Computed values

PbGe$_7$ (space group I$\bar{4}$2m) by DFT (LDA) (remark: without LO-TO splitting) -> highest zone-center phonon 281 cm-1
ZnMoN$_2$ (space group P6$_3$/mmc) by DFT-PBEsol -> bulk modulus 277 GPa
Sc2SiGe (space group Amm2) by OFR2 -> density of states within about 0.2 eV of the Fermi level 0.491 states/eV per atom, mean Fermi velocity 4.488 10⁵ m/s
PdAu$_3$ (space group Pmm2) by OFR2 -> volume 16.5 Å³/atom
MgYPt$_2$ (space group P4/mmm) by hybrid DFT (HSE06) -> elastic Debye temperature 253.0 K
Zr$_2$Ti$_2$PbP (space group I4mm) by DFT (r2SCAN) -> volume 19.0 Å³/atom
Li$_2$AcGaSe$_3$S (space group Cm) by DFT (r2SCAN) (remark: without LO-TO splitting) -> highest zone-center phonon 360 cm-1
CsAlMo2O8 (space group P-3m1) by LC-ωPBE -> volume 18.4 Å³/atom [measured: volume 17.87 Å³/atom (diffraction)]